Calculated properties

According to r²SCAN0, fluorite cerium dioxide has an isotropic shear modulus of 87.8 GPa, a tensile modulus (isotropic) of 232 GPa, a Poisson coefficient ν in the isotropic approximation of 0.323, an elastic stiffness constant C11 of 420 GPa, an elastic stiffness constant C12 of 118 GPa and an elastic stiffness constant C13 of 118 GPa. As measured, it has a shear modulus of 82.7 GPa (cubic fluorite, ceramic, ultrasonic shear sound speed and XRD density), a Young's modulus of 249 GPa (fluorite, polycrystal, 298 K), a Poisson's ratio of 0.3 (fluorite, 298 K), a C11 of 403 GPa (fluorite, single crystal, 298 K) and a C12 of 105 GPa (Brillouin scattering).
At the r²SCAN+rVV10 level, rutile chromium dioxide in P42/mnm, tetragonal shows a lattice parameter along the a axis of 4.391 Å and a c-axis lattice parameter of 2.909 Å. When CrO2 (P42/mnm) is measured, a = 4.41, c = 2.91 Å (tetragonal).
At the vdW-DF2 level, scheelite-type CaMoO4 in I41/a shows a V/N of 13.9 Å^3/atom. Measurements on it find a volume of 12.98 Å³/atom (diffraction).
According to vdW-DF2, niobium pentaiodide in P-1, triclinic has a V/N of 43.8 Å^3/atom. In experiments on it, the volume is 37.95 Å³/atom (diffraction).